r2SCAN+D3(BJ)-ATM predicts that Bi1 O6 Sc1 Zn2 (space group R3, rhombohedral) has a formation energy of -1.95 eV/atom.
r2SCAN+rVV10 predicts that Ag1 Ba1 Sr1 (space group I4mm, tetragonal) has a formation energy of -0.15 eV/atom.
AM05 predicts that orthorhombic platinum monosilicide (remark: doubtful: it includes the strain energy of another functional's geometry) has a formation energy of -0.75 eV/atom. Experimentally, it has a formation enthalpy of -120 kJ/mol (298.15 K).
r2SCAN+SOC gives Hg4STeSe2 (space group Cm) a formation energy of -0.24 eV/atom.
rMS-RPBEl predicts that Ag8 Sc2 Ti1 Zr1 (space group I4/mmm, tetragonal) (remark: doubtful: it includes the strain energy of another functional's geometry) has a formation energy of -0.22 eV/atom.
PET-OMat-S (machine-learned potential) predicts that As1 Ba1 Pd1 (space group P-6m2, hexagonal) has a formation energy of -0.92 eV/atom.
MACE-MPA-0 (machine-learned potential) gives Sc4 Zn1 Zr1 (space group P4/mmm, tetragonal) a formation energy of -0.10 eV/atom.
r²SCAN gives Hg1 Na2 S2 Se2 Si1 (space group Fmm2, orthorhombic) a formation energy of -0.84 eV/atom.
SevenNet-0 (machine-learned potential) predicts that Pb3O4 (space group Pbam) has a formation energy of -1.05 eV/atom. As measured, Pb3O4 (red lead, P42/mbc) has a formation enthalpy of -171.7 kcal/mol (298 K).
PET-OMat-S (machine-learned potential) gives Al1 Nb3 W2 (space group P4/mmm, tetragonal) a formation energy of -0.08 eV/atom.
PET-MAD-S 1.6+D3(BJ) (machine-learned potential) predicts that Ba1 Ge1 Sr1 (space group F-43m, cubic) has a formation energy of -0.66 eV/atom.
PET-OMat-S (machine-learned potential) predicts that Cu1 Ge3 Sr1 (space group I4mm, tetragonal) has a formation energy of -0.33 eV/atom.
PBEsol gives MnP-type platinum monogermanide (space group Pnma, orthorhombic) a formation energy of -0.51 eV/atom. In the lab, it shows a formation enthalpy of -91 kJ/mol (by direct synthesis calorimetry).
MS2 gives Cl6 Rb1 V1 (space group F-43m, cubic) (remark: doubtful: it includes the strain energy of another functional's geometry) a formation energy of -1.35 eV/atom.
RPA@r2SCAN gives Mo2 V1 (space group P-3m1, trigonal) a formation energy of -0.14 eV/atom.
rMS-RPBEl predicts that Cd2HgZnTe4 (space group P3m1) has a formation energy of -0.37 eV/atom.
PET-OMAD-S (machine-learned potential) gives Ta4WMoAg2 (space group Amm2) a formation energy of 0.15 eV/atom.
HSE06 predicts that In1 Mg3 Pt2 (space group P4/mmm, tetragonal) has a formation energy of -0.72 eV/atom.
r²SCAN predicts that Ca2CuO2Br (space group R-3m) has a formation energy of -2.36 eV/atom.
PET-OMat-S (machine-learned potential) predicts that Hg5Se4Te (space group R3m) has a formation energy of -0.18 eV/atom.
PBEsol+D3 gives Mg7ZnO8 (space group Pmmm) (remark: doubtful: it includes the strain energy of another functional's geometry) a formation energy of -2.67 eV/atom.
PET-MAD-S 1.6 (machine-learned potential) gives Al4 Ge4 Sc1 Y3 (space group Cm, monoclinic) a formation energy of -0.70 eV/atom.
SevenNet-l3i5+D3(BJ) (machine-learned potential) predicts that Cl1 F1 I1 Y1 (space group R3m, rhombohedral) has a formation energy of -2.75 eV/atom.
WC predicts that Au1 Cu4 Hf1 (space group F-43m, cubic) has a formation energy of -0.32 eV/atom.